compound; symmetry; case; method; bulk modulus [GPa]; observed
Ta2Mo5Co; Pmmm, orthorhombic; -; EAM (force field); 221; -
Sr3NbFe2O9; P-3m1, trigonal; -; DFT-PBEsol; 150; -
YbCo2O4; P2/m, monoclinic; -; PET-OMat-S (machine-learned potential); 137; -
ScAuPd4; F-43m; on the lattice of ErAuPd4; DFT-PBEsol; 136; -
Ir2CoAl4; P4/mmm; on the lattice of Cu2CoAl4; DFT (r2SCAN); 222; -
ZrTi2Ta6; C2/m, monoclinic; -; PET-OMat-S (machine-learned potential); 144; -
Co3IrGe4; C2/m, monoclinic; -; DFT-PBEsol; 161; -
Li2Al2GeO6; C2/m, monoclinic; -; SevenNet-l3i5 (machine-learned potential); 113; -
Fe10CoPd; P-1, triclinic; -; PET-OMat-S (machine-learned potential); 161; -
NbAgCu4; F-43m, cubic; -; DFT-PBEsol; 176; -
Co2SbO6; P-31m; -; PET-OMat-S (machine-learned potential); 203; -
In4AlP3Sb2; I-4m2, tetragonal; -; MACE-MPA-0 (machine-learned potential); 58; -
Ti3Rh; Cmcm, orthorhombic; -; DFT (r2SCAN); 153; -
Zr2Ir2Cu; C2/c; -; PET-OMat-S (machine-learned potential); 147; -
LuScRh2Te2; P-4m2; -; PET-OMat-S (machine-learned potential); 110; -
K5AuBi2; R-3m, rhombohedral; -; DFT-PBEsol; 16; -
Cr5Si; P-3m1; -; MACE-MPA-0 (machine-learned potential); 209; -
CsCl-type SrS; -; at p = 4.5 GPa; AFQMC; 78; SrS (Fm-3m) at ambient pressure: bulk modulus = 58 GPa (powder)
CHP5O3; Cc; -; rVV10; 35; -
Pb3O4; P21/c, monoclinic; -; rVV10; 28; -
Cu3Au-type TaIr3; -; -; DFT-PBEsol; 356; -
H4MnP3NS6; R3; -; DFT-PBEsol; 23; -
TiNb3Co2Si4; C2, monoclinic; -; DFT-PBEsol; 211; -
vacancy-ordered double perovskite Cs2SnCl6; Fm-3m; -; AM05; 9; -
Sc3AsSeS; Imm2, orthorhombic; -; SevenNet-0 (machine-learned potential); 80; -
SrAgAs; P-6m2, hexagonal; -; hybrid DFT (HSE06); 52; -
K2YBiS4; P2/m; -; DFT-PBEsol; 45; -
CoPdNi4; Pm, monoclinic; -; EAM (force field); 168; -
ScPt5P; P4/mmm, tetragonal; -; DFT (r2SCAN); 225; -
Cu2TeS; Cmc21, orthorhombic; -; MACE-MPA-0 (machine-learned potential); 28; -
Zr2I5Br; Amm2, orthorhombic; -; PET-OMat-S+D3(BJ) (machine-learned potential); 15; -
Ga2Al4P5As; P3m1, trigonal; -; PET-OMAD-S (machine-learned potential); 79; -